DFT results

[PBEsol] FeB-type LaSi in Pnma: volume = 25 Å^3/atom [expt.: volume 25.16 Å³/atom (diffraction)]
[PET-OMAD-S (machine-learned potential)] Sb4Bi3Br3 in #12, pressure: 4 GPa: volume = 29 Å^3/atom
[MACE-MPA-0 (machine-learned potential)] Bi2LaO4Cl in #123: volume = 19 Å^3/atom
[PET-OMat-S (machine-learned potential)] tungsten trisulphide (WS3) in #74, under biaxial strain of -1% in the (010) plane: volume = 20 Å^3/atom
[SevenNet-0 (machine-learned potential)] Ti2BiKO6 in #225, pressure: 2 GPa: volume = 12 Å^3/atom
[PBEsol] Cd8S3Se5 in #10: volume = 21 Å^3/atom
[r2SCAN+rVV10] rock salt scandium mononitride: volume = 11 Å^3/atom [expt.: volume 10.94 Å³/atom (diffraction)]
[GFN1-xTB (tight binding)] InB7N8 in #38, pressure: 2 GPa: volume = 10 Å^3/atom